DFT results

Within HSE06@PBE, a sheet of skippenite (Bi2Se2Te) (R-3m) (2 layers) is found to have a calculated band gap of 1.16 eV. Measurements on bulk Bi2Se2Te (alloy, R-3m) find a band gap of 0.25 eV (ARPES at 10-80 K).

The (110) surface of CsCl-type IrGa (Pm-3m) (4.3 Å film) was studied in HSEsol, where its calculated band gap equals 0.00 eV.

Within PBE, SiGe3O8 (P3m1) is found to have a calculated band gap of 2.82 eV.

Within rev-vdW-DF2, SnAgAu₂ (P-6m2) is found to have a calculated band gap of 0.00 eV.

A freestanding sheet of PtSnS₄ (C2/m) (1-layer) was studied in PBE, where its calculated band gap equals 1.69 eV.

Within PBEsol, Hg₂Mg(100) (I4/mmm) (thickness t = 9.5 Å) is found to have a calculated band gap of 0.00 eV. Measurements on bulk Hg2Mg (tI6 (MoSi2), I4/mmm) find a band gap of 0 eV (a metal, no gap).

Within HSE06@PBE, the (11-20) surface of NaYS2 (R-3m) (7.9 Å film) is found to have a calculated band gap of 3.58 eV. In the lab, NaYS2 (R-3m) shows a band gap of 4.01 eV (doped, band edge in photoluminescence excitation).

Within HSE03, GaIn₂AlN₄ (Pm) is found to have a calculated band gap of 1.44 eV.

CuPt-ordered InSb₀.₅As₀.₅ was studied in HSE06, where its calculated band gap equals 0.00 eV. Measurements on InSb0.5As0.5 (alloy, zinc blende, F-43m) find a band gap of 0.11 eV (film, 5 K, magneto-infrared transmission).

Within PBE, TaNb2C3 (Immm) is found to have a calculated band gap of 0.00 eV.

La₄ZnMgO₈ (Cmmm) was studied in PBE+D3(BJ), where its calculated band gap equals 1.42 eV.

zinc-blende ZnS (F-43m) was studied in GW (G₀W₀@PBE), where its calculated band gap equals 2.99 eV. As measured, it has a band gap of 3.6 eV (β, 0 K).

A freestanding sheet of MgI₂ was studied in HSE06@PBE, where its calculated band gap equals 4.61 eV.

ZnHgTe2 (P-4m2) was studied in PBEsol+D3(BJ)-ATM, where its calculated band gap equals 0.18 eV.

Within PBE+D3(BJ), a sheet of CdCl2 (P-4m2) (3 layers) (remark: doubtful: the cell may not be fully relaxed) is found to have a calculated band gap of 3.21 eV. Measurements on bulk CdCl2 (phase not stated) find a band gap of 6.7 eV (35 K, approximate, onset of interband transition above exciton peak, reflectance).

Within r2SCAN, InGa2AlSb4 (R3m) is found to have a calculated band gap of 0.23 eV.

A freestanding sheet of Sb₂Te₃ (Pnma) (1-layer) was studied in PBE0@PBE (remark: doubtful), where its calculated band gap equals 1.84 eV. Measurements on bulk Sb2Te3 (R-3m) find a band gap of 0.3 eV (300 K).

rutile MoO₂(100) (P4₂/mnm) (thickness t = 7.0 Å) was studied in LDA (remark: doubtful), where its calculated band gap equals 0.00 eV.

In₃AlCd₂O₈ (R-3m) was studied in HSE06@PBE, where its calculated band gap equals 2.47 eV.

ordered Mg₀.₂₅Zn₀.₇₅O (P3m1) was studied in HSE03, where its calculated band gap equals 2.66 eV. As measured, Mg0.25Zn0.75O (alloy, wurtzite, P63mc) has a band gap of 3.8 eV (film, 300 K, optical absorption).

Within LDA, Al₃Ir(11-20) (P6₃/mmc) (thickness t = 6.4 Å) is found to have a calculated band gap of 0.00 eV.

Within PBE, a thin (11-20)-oriented layer of LaLu (thickness t ≈ 11 Å) is found to have a calculated band gap of 0.00 eV.

ordered In₀.₅Al₀.₅N(11-20) (R3m) (thickness t = 5.0 Å) was studied in LAK, where its calculated band gap equals 0.88 eV. As measured, In0.5Al0.5N (alloy, wurtzite, P63mc) has an optical gap of 2.56 eV (film, sputtered on sapphire, degenerate n-type 10^20-10^21 cm-3, Burstein-Moss shifted).

Au₂SO₄ (Fddd) was studied in PBE+D3(BJ), where its calculated band gap equals 1.02 eV.